Formula, Space group, System, experimental value, Theory, Result
damiaoite (PtIn2), -, -1.2% isotropic strain within the (111) plane, unstrained PtIn2 (Fm-3m): volume 21.37 Å³/atom (diffraction), PET-OMAD-S (machine-learned potential), volume 21 Å³ per atom
hexagonal NaBC, #194, +3% isotropic strain within the (0001) plane, -, PET-OMat-S (machine-learned potential), strain-induced change in total energy 27.30 meV per atom; mean in-plane stress (negative in compression) 14.27 GPa